Simulation summary

Sc2LuF9 (space group Cmmm, No. 65), substitutional Bi impurity at the Sc site, 1 out of 4; HSE; calculated widest gap near the Fermi level 7.440 eV; calculated gap between filled and empty levels 7.440 eV
CdZn2Se3 (space group P63mc), Ga substituting for Zn (site 1 of 2), 1 in 12; GGA-PBE; calculated widest gap near the Fermi level 0.589 eV; calculated gap between filled and empty levels 0.000 eV
Al2In2P3As (space group Cm, No. 8), neutral vacancy on the In sublattice (site 2 of 2), biaxial ε∥ = +0.5%, (001) plane in the ordered lattice's basis, cell size 48 atoms; GGA-PBEsol (remark: doubtful: the moment doesn't fit the electron count, so bands are partly filled on this k-mesh); calculated widest gap near the Fermi level 1.188 eV; calculated gap between filled and empty levels 0.000 eV
ZnCdSSe (space group P3m1, No. 156), neutral vacancy on the S sublattice, calculated in a cell of 36 atoms; PBE0; calculated widest gap near the Fermi level 2.840 eV; calculated gap between filled and empty levels 2.840 eV; vs lab value: Cd0.5Zn0.5S0.5Se0.5 (wurtzite, P63mc): band gap = 2.43 eV (film, 300 K, optical transmission)
Be3CS (space group P3m1, No. 156), neutral O in an interstitial position, biaxial ε∥ = -1.2%, (0001) plane in the ordered lattice's basis, cell size 35 atoms; PBE0@PBE; calculated widest gap near the Fermi level 3.344 eV; calculated gap between filled and empty levels 3.344 eV
FeBi2ScO6 (space group R3, No. 146), neutral vacancy on the Bi sublattice (site 2 of 2), calculated in a cell of 30 atoms; LDA; calculated widest gap near the Fermi level 0.372 eV; calculated gap between filled and empty levels 0.000 eV
ordered SnS1.75Se0.25 (space group Pm, No. 6); PBE+D3(BJ); calculated widest gap near the Fermi level 0.806 eV; calculated gap between filled and empty levels 0.806 eV
silica (space group P3_121, No. 152); r²SCAN; calculated widest gap near the Fermi level 6.733 eV; calculated gap between filled and empty levels 6.733 eV; vs lab value: band gap = 9.0 eV (quartz, approximate)
SnSi5Ge6 (space group Pmm2, No. 25), neutral Sn antisite on the Ge site (site 4 of 4), calculated in a cell of 24 atoms; HSE06@PBE; calculated widest gap near the Fermi level 0.789 eV; calculated gap between filled and empty levels 0.789 eV
ruthenium disulfide (space group Pnnm, No. 58), substitutional Mn impurity at the Ru site, 1 out of 8; HSE; calculated widest gap near the Fermi level 1.522 eV; calculated gap between filled and empty levels 1.522 eV; net spin moment of the cell 1 μB; largest spin moment on one atom 1.149 μB; vs lab value: undoped RuS2 (Pa-3): band gap = 1.3 eV (indirect)
germanium nitride (space group I-43d, No. 220), neutral Cu in an interstitial position, calculated in a cell of 28 atoms; PBEsol+D3; calculated widest gap near the Fermi level 1.653 eV; calculated gap between filled and empty levels 0.000 eV
ScYB2O6 (space group R-3, No. 148), neutral vacancy on the B sublattice, calculated in a cell of 40 atoms; GGA-PBEsol; calculated widest gap near the Fermi level 3.714 eV; calculated gap between filled and empty levels 0.000 eV
SnHfS4 (space group P-3m1, No. 164), substitutional Se impurity at the S site (next to 3 Hf), 1 out of 16; LDA; calculated widest gap near the Fermi level 0.676 eV; calculated gap between filled and empty levels 0.676 eV
ordered Sc0.5Al0.5N (space group C2/m, No. 12), substitutional Ga impurity at the Al site, +1% (001) biaxial strain ({311} of the parent cubic lattice), 1 out of 8 replaced; LDA; calculated widest gap near the Fermi level 0.679 eV; calculated gap between filled and empty levels 0.679 eV
BiSbS3 (space group Cm, No. 8); LDA; calculated widest gap near the Fermi level 0.531 eV; calculated gap between filled and empty levels 0.531 eV
InSc2YN4 (space group R3m, No. 160), substitutional Mg impurity at the Sc site (site 1 of 2), 25% Mg doping, -2.4% biaxial strain in the (0001) plane; GGA-PBEsol; calculated widest gap near the Fermi level 0.539 eV; calculated gap between filled and empty levels 0.000 eV
Zr2HfS6 (space group P-3m1, No. 164), neutral Zr antisite on the Hf site, calculated in a cell of 36 atoms; HSE06@PBE; calculated widest gap near the Fermi level 1.844 eV; calculated gap between filled and empty levels 1.844 eV
β-zirconium nitride chloride, neutral vacancy on the Cl sublattice, calculated in a cell of 24 atoms; LDA; calculated widest gap near the Fermi level 1.788 eV; calculated gap between filled and empty levels 0.000 eV; vs lab value: undoped ZrNCl (R-3m): band gap = 3.0 eV
Bi2LiKO6 (space group R3, No. 146), neutral Bi interstitial, calculated in a cell of 30 atoms; GGA-PBEsol; calculated widest gap near the Fermi level 0.443 eV; calculated gap between filled and empty levels 0.000 eV
Sb4SeSTe4 (space group P1, No. 1), substitutional I impurity at the Te site (site 1 of 4), 1 out of 12; PBE+D3(BJ); calculated widest gap near the Fermi level 0.586 eV; calculated gap between filled and empty levels 0.000 eV
WO3 (space group P4/nmm), neutral W vacancy, 32-atom cell; HSE; calculated widest gap near the Fermi level 0.495 eV; calculated gap between filled and empty levels 0.000 eV; net spin moment of the cell 6 μB; largest spin moment on one atom 2.155 μB; vs lab value: WO3 (P21/c): band gap = 2.7 eV (n-type)
ScInN2 (space group R-3m), neutral N vacancy, 28-atom cell; GGA-PBEsol; calculated widest gap near the Fermi level 1.461 eV; calculated gap between filled and empty levels 0.000 eV
InGaN2 (space group P-4m2), neutral Ga interstitial, 32-atom cell; GGA-PBEsol; calculated widest gap near the Fermi level 0.387 eV; calculated gap between filled and empty levels 0.000 eV; vs lab value: In0.5Ga0.5N (alloy, wurtzite, P63mc): band gap = 1.75 eV (film, 295 K, optical absorption)
rubidium bromide (space group Immm, No. 71), biaxially strained by +3% in the (110) plane; LDA; calculated widest gap near the Fermi level 3.664 eV; calculated gap between filled and empty levels 3.664 eV; vs lab value: unstrained RbBr (Fm-3m): band gap = 7.7 eV (single crystal)